When ZnS (16-layer polytype, P63mc) is measured, the volume is 19.78 Å³/atom (diffraction). 6H-ZnS (space group P63mc, #186) was studied in LDA, where its volume equals 19 A^3/atom. Within HSE06, palladium silicide (Pd2Si3) (space group P63/mmc, #194) (+1.2% uniaxial strain along [0001]) is found to have a computed energy band gap of 0.0 eV. ZnHOF (space group R3m, #160) (started as Cm) was studied in PBEsol, where its ΔE_f equals -1.7 eV atom⁻¹. Within MACE-MPA-0 (machine-learned potential), intermetallic Fe3Sn2Pb (space group P-6m2, #187) is found to have an elastic constant C44 of 38.33 GPa, a ν (Hill average) of 0.290, an aggregate compressional wave velocity V_P of 4.064 km s⁻¹, a transverse wave speed c_T in a polycrystalline solid of 2.209 km s⁻¹ and a θ_D from the mean sound velocity of 275.9 K. TaO2At (space group Cmcm, #63) was studied in LDA (remark: doubtful: the gap is so narrow that the bands may be crossed or inverted), where its computed energy band gap equals 0.0 eV. Within r2SCAN, Al4CdP4Se (space group R3m, #160) is found to have an ε_s of 10. Within PET-OMAD-S (machine-learned potential), Cd5SSe2Te2 (space group R3m, #160) is found to have a volume of 24 A^3/atom. Within DD-RSH-CAM, Mg2Si2PSbAs2 (space group C2) (-3% biaxial strain in the (001) plane) is found to have a computed energy band gap of 1.4 eV. Within r2SCAN, Na2MgZnSb2 (space group P-4m2) is found to have a volume of 26 A^3/atom. InGaAl2N4 (space group R-3m) (-1% biaxial strain in the (0001) plane) was studied in rev-vdW-DF2, where its computed energy band gap equals 2.2 eV. lithium tin lead bromide (Li2SnPbBr6) (space group Pm, #6) was studied in r2SCAN, where its conduction-band effective mass equals 0.59 mₑ. Within WC, intermetallic VMnIrPt (space group Pmmm, #47) (remark: doubtful) is found to have a magnetization M of 0.3 μB/atom. intermetallic YHfPt4Al2 (space group P-6m2, #187) was studied in PBEsol, where its elastic constant C33 equals 239.1 GPa, its elastic constant C44 equals 58.52 GPa, its ν (Hill average) equals 0.341, its aggregate compressional wave velocity V_P equals 4.304 km s⁻¹, its transverse wave speed c_T in a polycrystalline solid equals 2.114 km s⁻¹ and its θ_D from the mean sound velocity equals 272.2 K. Within WC, hafnium molybdenum nitride (HfMoN) (space group P4/nmm, #129) is found to have a density of states within about 0.2 eV of the Fermi energy of 0.400 states/eV per atom. intermetallic TaNbPt2Pd8 (space group C2/m, #12) was studied in HSEsol+SOC, where its density of states within about 0.4 eV of the Fermi energy equals 0.426 states/eV per atom. Within r2SCAN, barium niobium rhodium arsenide (BaNbRhAs2) (space group I-4m2, #119) (remark: doubtful) is found to have an ab-plane electron-phonon resistivity at 300 K of 128.9 μΩ-cm, a ρ_c (phonon-limited, 300 K) of 348.1 μΩ-cm, an electron-phonon coupling constant λ of 0.594 and an electronic mean free path at T = 300 K of 2.345 nm.